Calculated properties

Tl₂Ta₃HS₆ in P6₃/mcm was studied in r²SCAN+rVV10, where its volumetric mass density equals 7.94 g/cm^3, its ΔE vs. competing phases equals 5 meV/atom, its atomisation energy per atom equals 5.23 eV atom⁻¹ and its electronic DOS g(E_F) equals 0.18 per eV per atom. The (010) surface of Al₅Si₁₈C₂₀PN₄ in Pm was studied in r2SCAN meta-GGA (remark: may be polar), where its surface formation energy equals 2.9 J m-2. Within r2SCAN meta-GGA, Sc2Mo6O21 in R-3 is found to have a bulk modulus B of 20 GPa. BaLuGaO2S2 in Pnma was studied in an estimate of Ce³⁺'s light (r²SCAN+U ΔSCF and a learned potential's force constants), where its estimated Ce³⁺ Stokes shift equals 0.29 eV and its estimated PL linewidth of each Ce(III) doublet component at T = 300 K equals 220 meV. the barium neodymium iron oxide Ba₂Nd₂Fe₄O₁₁ in Cmmm was studied in r²SCAN+U, where its volumetric mass density equals 6.57 g/cm^3 and its ΔE vs. competing phases equals 2 meV/atom. Zr4Ni3Ge in Pmm2 was studied in DFT (PBEsol), where its volume per atom equals 17 Å^3/atom. Within r2SCAN meta-GGA, LiMgTiTaO₆ in R3 is found to have a volume per atom of 10 Å^3/atom. F in an interstitial position (Fᵢ) in ZnAlBO₄ in Pnma was studied in r²SCAN, against HSE06's band edges, where its donor ionisation energy (E_C − E_D) equals 5.04 eV, its acceptor charge transition level referenced to the VBM equals 1.28 eV and its trap depth of the deepest defect level, relative to the nearest band edge equals 1.28 eV. Within r2SCAN meta-GGA, the (100) surface of intermetallic NiBe₃ in Pmma (remark: on the second side of (100), nearest to Be and Ni) is found to have a dissociation barrier of adsorbed H₂S (r2SCAN) of 0.27 eV and a H₂S dissociation TS energy (r2SCAN) of -0.18 eV. Within r²SCAN+U, the (311) surface of V2SiO4 in Fd-3m (remark: may be polar) is found to have a surface formation energy of 1.9 J m-2. CsTh₂As₂P in P3m1 was studied in HSE06 with spin-orbit coupling, where its minimum direct gap minus fundamental gap from HSE06 with spin-orbit coupling equals 0.13 eV and its SOC-induced band gap narrowing (HSE06) equals 0.12 eV. The (310) surface of scandium tantalum germanide ScTa₄Ge₃ in I4/mcm was studied in r2SCAN meta-GGA, where its surface formation energy equals 1.9 J m-2. Within r2SCAN meta-GGA, the (312̄) surface of scandium zirconium nitride Sc₄ZrN₄ in C2/m is found to have a surface formation energy of 1.4 J m-2. Within HSE06 hybrid DFT, Sc4Sn3O12 in P-1 is found to have a magnetic moment of 0.0 μB per atom. the strontium bismuth oxide Sr₄Bi₂O in I4mm (elements: metals) was studied in r²SCAN+rVV10, where its lowest formation energy of an A_B + B_A antisite defect pair equals 7.22 eV. LaOS in Cmce was studied in HSE06 hybrid DFT, where its calculated electronic band gap equals 2.5 eV. In experiments on it, the band gap is 2.56 eV (powder, diffuse reflectance).